Calculated properties

According to r2SCAN+rVV10, Pa2LiKS6 [R3] has a volume of 25.5 Å³/atom. According to r²SCAN, monoclinic double perovskite NbYbSr2O6 has a volume of 13.8 Å³/atom. Experimentally, NbYbSr2O6 (P21/c) has a volume of 13.83 Å³/atom (295 K, diffraction). At the r2SCAN+U+rVV10 level, NiCu2Rb3Br8 [P2_1/m] shows a volume of 30.6 Å³/atom. At the r²SCAN level, Al6PtBa [P4/mmm] shows a volume of 20.7 Å³/atom. According to r2SCAN+rVV10, Bi12Ru4Sr [Im-3] has a volume of 26.8 Å³/atom. At the r2SCAN+rVV10 level, SnCuBaSb [Cmcm] shows a volume of 27.0 Å³/atom. According to r2SCAN+rVV10, Bi8Ag3Sr4 [P-4m2] has a volume of 30.4 Å³/atom. According to r²SCAN, Cr4Ti2Ge3C3 [C2/c] has a volume of 12.0 Å³/atom. At the r²SCAN level, perovskite ErLaO3 shows a volume of 14.9 Å³/atom. In experiments on it, the volume is 15.00 Å³/atom (diffraction). According to r²SCAN, Zn6Hf2Sc [P6/mmm] has a volume of 16.6 Å³/atom. At the r2SCAN+rVV10 level, In2CaBa2As4 [C2/m] shows a volume of 28.7 Å³/atom. At the r2SCAN+rVV10 level, C10H7N3O5Zn [Cc] shows a volume of 9.4 Å³/atom.